We ran SevenNet-0 (machine-learned potential) on CoCuSn2 intermetallic in Pnnm, No. 58 and found that its volume is 18.2 Å³ per atom. When the gallium aluminum nitride GaAl3N4 in P3m1, No. 156 (uniaxial [0001] strain of -0.8%) is calculated with PET-MAD-S 1.6+D3(BJ) (machine-learned potential), the volume is 10.5 Å³ per atom. When the sodium iodide NaI in Fm-3m, No. 225 (uniaxial [111] strain of -4.5%) is calculated with GGA-PBEsol, the volume is 32.3 Å³ per atom. In experiments on unstrained NaI (Fm-3m), the volume is 33.90 Å³/atom (diffraction). We ran GGA-PBEsol on the sodium lanthanum hafnium oxide NaLaHf2O6 in I-42m, No. 121 and found that its volume is 13.1 Å³ per atom. When Sn2GeSi in P-4m2, No. 115 is calculated with r²SCAN, the volume is 27.9 Å³ per atom. We ran GFN1-xTB (tight binding) on the cobalt nickel silicide CoNiSi4 in P4/mmm, No. 123 (+1% biaxial strain parallel to (001)) and found that its volume is 14.3 Å³ per atom. We ran GGA-PBEsol on HfGeSi4N8 in Pm, No. 6 (uniaxial [010] strain of +0.75%) and found that its volume is 11.8 Å³ per atom. We ran GGA-PBE on the holmium cobalt arsenide Ho2Co6As5 in I4/mmm, No. 139 and found that its volume is 15.1 Å³ per atom.